Computed values

- K₂Li₂SrP₂ in R-3m, -3% biaxial strain in the (0001) plane, other dimensions held: GGA-PBEsol computed energy band gap 0.00 eV
- high-pressure clinoenstatite (MgSiO3) in C2/c: DD-RSH-CAM computed energy band gap 8.93 eV; vs experiment: MgSiO3 (enstatite, Pbca): band gap 8.8 eV (300 K, normal-incidence specular reflectance)
- Ca₂ZnSn in Fm-3m: mBEEF computed energy band gap 0.00 eV
- hexagonal K3Bi in P63/mmc: HSE06@PBE computed energy band gap 0.59 eV
- Cr2Co5Ni in I4/mmm: AM05 computed energy band gap 0.00 eV
- Na3Mn2BiO6 in C2/m, at 15 GPa: HSE computed energy band gap 2.34 eV
- Zr2N2Te in Immm, +1% biaxial strain in the (001) plane: HSE computed energy band gap 0.99 eV
- CdBiO₂F in P2₁/m: DD-r2SCANH computed energy band gap 4.63 eV
- monoclinic Cu2SiS3 in Cc, +3.6% shear strain between [100] and [010]: HSE computed energy band gap 2.50 eV; vs experiment: unstrained Cu2SiS3 (Cc): band gap 2.56 eV (powder)
- Rb2ZnCdAs2 in P-4m2, on the lattice of Cs2ZnCdAs2: r²SCAN computed energy band gap 0.25 eV
- FeMn₂PtNi₄ in Pmmm: HSE (remark: not the ground state; doubtful: it relaxed to a cell whose proportions differ from the given one's by over 8%) computed energy band gap 0.00 eV
- Sc4Co2NiZn in R-3m: WC computed energy band gap 0.00 eV
- LuFeC₂ in P4/nmm: OFR2 computed energy band gap 0.00 eV
- CSe₂ in R-3c, at 1 GPa: rev-vdW-DF2 computed energy band gap 2.03 eV
- Sr₄Ti₃O₁₀ in I4/mmm, at 12 GPa: HSE computed energy band gap 3.41 eV; vs experiment: Sr4Ti3O10 (I4/mmm): band gap 3.39 eV (film, 49.3 nm, in the basal plane, ellipsometry and reflectivity)
- Rb₂Al₂BiAsH₂ in Pm, -2.4% uniaxial strain along [010]: HSE computed energy band gap 1.95 eV
- CsInVCl₆ in P312, spins up-up-down-down: HLE16 computed energy band gap 1.78 eV
- BeCuGaSe3 in Cc: DD-r2SCANH computed energy band gap 2.06 eV
- Mn₈CoNi₃Al₄ in P-43m: r²SCAN computed energy band gap 0.00 eV
- CuCr₅Se₈ in F-43m, -2.4% biaxial strain in the (001) plane: WC computed energy band gap 0.00 eV
- CuNiO₂ in C2/m, spins up-up-down: HSE (remark: doubtful) computed energy band gap 2.08 eV; vs experiment: CuNiO2 (phase not stated): band gap 2.4 eV (sol-gel film on p-Si)
- hexagonal La2O3 in P-3m1, +1.5% shear strain between [1-100] and [0001]: DD-r2SCANH computed energy band gap 6.03 eV; vs experiment: unstrained La2O3 (P-3m1): band gap 5.34 eV (optical spectra)
- pyrochlore Y₂V₂O₇: vdW-DF2 computed energy band gap 0.00 eV
- LiZnCdGaSe₄ in I-4: HSE computed energy band gap 2.52 eV
- Sr₄AgCu₃ in Pmm2, -1% uniaxial strain along [100]: BEEF-vdW computed energy band gap 0.00 eV
- Ti₂CuAl in P2₁/m, +2.4% uniaxial strain along [100], other dimensions held: r²SCAN computed energy band gap 0.00 eV
- LaHI₂ in R3m: LDA+U computed energy band gap 2.68 eV
- HfMoNb in I4mm: HSE computed energy band gap 0.00 eV
- RhRu₅ in Cmmm: HSE computed energy band gap 0.00 eV
- Ba₂AuIn₇ in P-4m2: WC+SOC computed energy band gap 0.00 eV
- CaTiN₂ in Pmmn: GGA-PBEsol computed energy band gap 0.59 eV
- WFeRu6 in P4/mmm, +2.25% shear strain between [001] and [110]: r²SCAN (remark: not the ground state) computed energy band gap 0.00 eV